Calculated properties

BiCe₄IO₄ (P4/mmm) | HSE06 | calculated E_gap 0.00 eV
potassium mercury indium oxide K₂HgIn₂O₅ (P1̄) | r²SCAN | calculated E_gap 2.18 eV
ytterbium bromide YbBr₂ (Pnma) | DD-r²SCANH with spin-orbit coupling | calculated E_gap 3.33 eV
NaMoF4 (C2/c) | HSE06 | calculated E_gap 4.43 eV
KAsF6 (R-3) | r²SCAN+rVV10 | calculated E_gap 6.58 eV
rubidium aluminum chromium oxide Rb₂AlCrO₄ (C2) | GGA-PBE | calculated E_gap 0.27 eV
Cl₂Cu₂O₄PdSr₂ (I4/mmm) | HSE06 | calculated E_gap 2.77 eV
silver mercury sulfide Ag₂Hg₃S₄ (Pban) | HSE06 | calculated E_gap 2.39 eV
titanium vanadium oxide TiV₂O₇ (C2/m) | r²SCAN | calculated E_gap 2.41 eV
TlPbBiF6 (P-3) | G0W0 with spin-orbit coupling | calculated E_gap 5.38 eV
potassium lanthanum copper sulfide KLa₂CuS₆ (C2/c) | HSE06 | calculated E_gap 2.35 eV; vs experiment: band gap = 2.4 eV (powder, 295 K, diffuse reflectance)
titanium vanadium cobalt germanide Ti₂VCo₆Ge₃ (I4/mmm) | r²SCAN | calculated E_gap 0.00 eV